Computed values

Calculations on cubic mercury(II) telluride (space group No. 216) (at 3 GPa) with PET-OMat-S (machine-learned potential) (remark: without LO-TO splitting) yield a highest zone-center phonon frequency of 118 cm-1. Experiment gives HgTe (zinc blende, F-43m) a highest zone-centre phonon of 116 cm⁻¹ (film, 1.5 K, resonant Raman scattering).

With PET-OMat-S (machine-learned potential), we obtain for NbWAl6 (space group P4/mmm) (at 4 GPa) (remark: without LO-TO splitting) a highest zone-center phonon frequency of 386 cm-1.

With optB88-vdW, we obtain for SnS2 (space group Ibam) (remark: without LO-TO splitting) a highest zone-center phonon frequency of 376 cm-1. Experimentally, SnS2 (P-3m1) has a highest zone-centre phonon of 339 cm⁻¹ (single crystal, room-temperature far-infrared reflectivity).

With MACE-MPA-0 (machine-learned potential), we obtain for W3Re (space group Immm) (+4.5% uniaxial strain along [001], other dimensions held) (remark: without LO-TO splitting) a highest zone-center phonon frequency of 154 cm-1.

With DFT-PBEsol, we obtain for rhombohedral Li5NCl2 (space group No. 166) (-1.5% uniaxial strain along [1-100]) (remark: without LO-TO splitting) a highest zone-center phonon frequency of 653 cm-1.

Calculations on ZB gallium monoarsenide (+6.75% shear strain between [110] and [001]) with MACE-MPA-0 (machine-learned potential) (remark: without LO-TO splitting) yield a highest zone-center phonon frequency of 252 cm-1. Experimentally, unstrained GaAs (F-43m) has a highest zone-centre phonon of 268.2 cm⁻¹ (far-infrared ellipsometry).

Calculations on a nanosheet of MoSSe (-1.5% biaxial strain in its plane) with DFT-PBEsol (remark: without LO-TO splitting) yield a highest zone-center phonon frequency of 433 cm-1.

With r²SCAN+rVV10, we obtain for cubic HgSO4 (mercury(II) sulfate) (space group No. 216) (remark: without LO-TO splitting) a highest zone-center phonon frequency of 1130 cm-1.

Calculations on zinc-blende iron mononitride (space group No. 216) with DFT (LDA) (remark: without LO-TO splitting) yield a highest zone-center phonon frequency of 668 cm-1.

Calculations on rhombohedral ordered Mg0.5Hg0.5Se (space group No. 160) with DFT (LDA) (remark: without LO-TO splitting) yield a highest zone-center phonon frequency of 279 cm-1.

With SevenNet-0 (machine-learned potential), we obtain for orthorhombic ordered NbAs0.5P0.5 (space group No. 44) (remark: without LO-TO splitting) a highest zone-center phonon frequency of 310 cm-1.

Calculations on trigonal GaInB2N4 (space group No. 156) with DFT-PBE (remark: without LO-TO splitting) yield a highest zone-center phonon frequency of 1205 cm-1.

With DFT (r2SCAN), we obtain for rhombohedral AlGaLu2O6 (space group No. 146) (remark: without LO-TO splitting) a highest zone-center phonon frequency of 717 cm-1.

With PET-OMat-S (machine-learned potential), we obtain for cubic Ca3AsSb (space group No. 221) (remark: without LO-TO splitting) a highest zone-center phonon frequency of 303 cm-1.

With DFT-PBE, we obtain for β-plumbic oxide (-1% uniaxial strain along [001]) (remark: without LO-TO splitting) a highest zone-center phonon frequency of 582 cm-1. In experiments on unstrained PbO2 (P42/mnm), the highest zone-centre phonon is 653 cm⁻¹ (Raman).

Calculations on B1 zirconium(III) nitride (+2.4% biaxial strain in the (001) plane, other dimensions held) with DFT (r2SCAN) (remark: without LO-TO splitting) yield a highest zone-center phonon frequency of 480 cm-1.

Calculations on orthorhombic ordered Si0.125Ge0.875 (space group No. 38) (-1% uniaxial strain along [010]) with DFT-PBE (remark: without LO-TO splitting) yield a highest zone-center phonon frequency of 368 cm-1.

With DFT-PBEsol, we obtain for cubic WS3 (tungsten(VI) sulfide) (space group No. 221) (-2.4% biaxial strain in the (111) plane) (remark: without LO-TO splitting) a highest zone-center phonon frequency of 420 cm-1.

With DFT-PBEsol, we obtain for tetragonal NiCoSi2 (space group No. 123) (-2.4% biaxial strain in the (100) plane) (remark: without LO-TO splitting) a highest zone-center phonon frequency of 406 cm-1.

Calculations on rhombohedral AgLiCl2 (space group No. 166) (-1.6% uniaxial strain along [1-100]) with DFT-PBEsol (remark: without LO-TO splitting) yield a highest zone-center phonon frequency of 279 cm-1.

With MACE-MPA-0 (machine-learned potential), we obtain for a nanosheet of CrOBr (chromium oxide bromide) (remark: without LO-TO splitting) a highest zone-center phonon frequency of 468 cm-1.

With PET-OMat-S (machine-learned potential), we obtain for hexagonal Co7Ir (space group No. 187) (remark: without LO-TO splitting) a highest zone-center phonon frequency of 274 cm-1.

With DFT (r2SCAN), we obtain for ScInN2 (space group P4/mmm) (+1% uniaxial strain along [001]) (remark: without LO-TO splitting) a highest zone-center phonon frequency of 511 cm-1.

Calculations on α-plumbous oxide (space group No. 129) (-1.5% biaxial strain in the (001) plane, other dimensions held) with DFT (LDA) (remark: without LO-TO splitting) yield a highest zone-center phonon frequency of 459 cm-1.

Calculations on trigonal ordered Cs0.5Rb0.5Br (space group No. 164) with MACE-MPA-0 (machine-learned potential) (remark: without LO-TO splitting) yield a highest zone-center phonon frequency of 84 cm-1.

With MACE-MPA-0 (machine-learned potential), we obtain for tetragonal ordered Sc0.5Al0.5N (space group No. 123) (remark: without LO-TO splitting) a highest zone-center phonon frequency of 553 cm-1.

With DFT-PBE, we obtain for alpha-iron disilicide (+1.5% uniaxial strain along [100], other dimensions held) (remark: doubtful: differences from other cells or methods may come from unequal k-meshes, smearings or other settings; without LO-TO splitting) a highest zone-center phonon frequency of 533 cm-1.

With MACE-MPA-0+D3(BJ) (machine-learned potential), we obtain for orthorhombic PbSi2N4 (space group No. 74) (remark: without LO-TO splitting) a highest zone-center phonon frequency of 762 cm-1.

Calculations on wurtzite InN (space group P63mc) with PW91 (remark: without LO-TO splitting) yield a highest zone-center phonon frequency of 529 cm-1. When InN (F-43m) is measured, the highest zone-centre phonon is 457 cm⁻¹ (film, Raman scattering).

Calculations on rhombohedral GaInPAs (space group No. 160) (-1% biaxial strain in the (0001) plane) with PET-OMat-S (machine-learned potential) (remark: without LO-TO splitting) yield a highest zone-center phonon frequency of 306 cm-1.

With MACE-MPA-0 (machine-learned potential), we obtain for rhombohedral Sn2V3Nb3 (space group No. 155) (remark: without LO-TO splitting) a highest zone-center phonon frequency of 203 cm-1.

With PET-OMat-S (machine-learned potential), we obtain for rhombohedral AlSc3YN5 (space group No. 160) (remark: without LO-TO splitting) a highest zone-center phonon frequency of 647 cm-1.